Zn16PO15 (Cm) was studied in B3LYP, where its cell volume per atom equals 13 Å³/atom.
Within r²SCAN+rVV10, a (120)-oriented surface of BaPd₂Ga (Pnma) is found to have a WF of 2.9 eV.
A neutral V_Te center in stannite Cu₂ZnSiTe₄ (Te-rich conditions) was studied in r²SCAN+rVV10, where its ΔE_f equals 2.7 eV.
Within DFT-r2SCAN, a (210)-oriented surface of orthorhombic MnCoSi (Pnma) is found to have a WF of 4.7 eV.
Within an optimally tuned hybrid (PBE-based), RbCuO (I4/mmm) is found to have an optimally tuned short-range exact-exchange fraction of 27.6 % and a ⟨r²⟩ − ⟨r⟩² of the Wannier function used for tuning of 1.23 Å².
Within r²SCAN+U ΔSCF, scaled to measurement, Y₆Al₂SiS₁₄ (P3) is found to have an estimated lowest 4f→5d absorption energy of Ce³⁺ of 2.75 eV.
The (24-1) surface of Zn2WO4 (C2/c) was studied in r²SCAN+U, where its surface formation energy equals 0.4 J/m^2.
Within DFT-r2SCAN, CsNdO₂ (P6₃/mmc) is found to have a depth of the in-gap state of the self-trapped hole of 1.28 eV and a hole self-trapping energy of 0.457 eV.
Within r²SCAN+rVV10, against HSE06's band edges, interstitial C in Bi3SbTe6 (R-3m) is found to have a donor level below the CBM of 0.46 eV.
Sc₂₀Ti₂₀BN₃₀ (Cm) (ISPIN = 1) was studied in DFT-r2SCAN, where its ρ_calc equals 4.51 g/cm^3, its cohesive energy equals 6.36 eV per atom and its DOS at E_F equals 0.384 per eV per atom.
A (10-10)-oriented surface of kappa-Hf₉W₄B was studied in DFT-r2SCAN, where its ΔE_ads of undissociated CO at the r²SCAN level equals -3.79 eV.
Within DFT-r2SCAN, NiRhGa (P-3m1) is found to have a formation energy from the elements of -0.4 eV per atom.
Within DFT-r2SCAN, Ba₃Bi₂RuO₉ (P-1) is found to have a formation energy from the elements of -2.0 eV per atom.
NbNi2B2 (I4/mmm) was studied in DFT-r2SCAN, where its bulk modulus B equals 284 GPa.
A (010)-oriented surface of AgGeSiP₃ (Cm) was studied in DFT-r2SCAN (remark: on (010), nearest to Ge and P), where its DFT-r2SCAN reaction barrier for H₂ dissociation starting from the free molecule and clean surface equals 0.136 eV and its TS energy for H₂ bond scission calculated with the r2SCAN meta-GGA equals 0.14 eV.
Within DFT-r2SCAN, HfZn₄ (I4/m) is found to have a surface energy for the energetically favored orientation and termination of 0.75 J/m^2 and a work function of the most stable termination of the lowest-energy surface of 4.31 eV.
Within r²SCAN+rVV10, PdIn₁₆Ge₁₆Te₄₇ (Cm) is found to have a ρ_calc of 5.97 g/cm^3, a formation energy ΔE_cp relative to the most competing phases of 21 meV atom⁻¹ and a cohesive energy of 3.12 eV per atom.
MoIr3 (Pm-3m) was studied in DFT-r2SCAN, where its largest site-resolved magnetic moment equals 0.41 μB, its magnetisation μ_0M equals 0.08 T, its Fermi-level spin polarization magnitude equals 28 % and its lowest energy among non-FM spin configurations, referenced to FM equals 5 meV per magnetic atom.
Within r²SCAN+rVV10, a (100)-oriented surface of CuIn₅O₈ (F-43m) is found to have a surface formation energy of 0.9 J/m^2.
Na₃AlP₂ (Ibam) was studied in DFT-HSE06, where its calculated smallest direct band-gap energy E_g,dir equals 2.41 eV.
KBiF6 (P42/mcm) was studied in r²SCAN+rVV10, where its formation energy from the elements equals -2.4 eV per atom.
Within r²SCAN+U, magnesium orthoarsenate (Mg₃(AsO₄)₂) (Cmce) is found to have a total magnetic moment per atom of 0.0 Bohr magnetons per atom.
The (211) surface of CdZn15Be16Te32 (I-4m2) was studied in DFT-r2SCAN, where its surface formation energy equals 0.5 J/m^2.
Sr3LaO4 (C2/m) was studied in DFT-r2SCAN, where its formation energy from the elements equals -3.0 eV per atom.
Within r²SCAN+rVV10, Ca₆N₂Te₃ (R-3c) is found to have a ρ_calc of 4.00 g/cm^3, a formation energy ΔE_cp relative to the most competing phases of -76 meV atom⁻¹ and a cohesive energy of 4.34 eV per atom.
Within DFT (LDA), the (112) surface of Ni6InSi (P4/mmm) (no spin) is found to have a WF of 5.1 eV.
The (0001) surface of Hf3Ta2Ge3 (P63/mcm) was studied in DFT-r2SCAN, where its WF equals 3.7 eV.
Bi₃AlS₆ (P2₁/m) was studied in r²SCAN+rVV10, where its shear modulus equals 14 GPa and its modulus of elasticity equals 36 GPa.
Co₂FeGe (P4/mmm) was studied in DFT-r2SCAN, where its shear modulus equals 101 GPa and its modulus of elasticity equals 258 GPa.
SrZn₂As₂ (P-3m1) was studied in DFT-r2SCAN, where its bulk modulus B equals 62 GPa.
NiAs-type vanadium phosphide was studied in DFT-r2SCAN, where its cell volume per atom equals 14 Å³/atom. Experiment gives it a volume of 13.62 Å³/atom (diffraction).
CdZn2Te3 (Cc) was studied in the study of doping limits (r²SCAN+rVV10, against HSE06's band edges), where its E_C − E_F at the n-type doping limit equals 0.23 eV, its p-type doping limit above the VBM equals -0.49 eV and its minimum of the electron and hole doping limits equals -0.49 eV.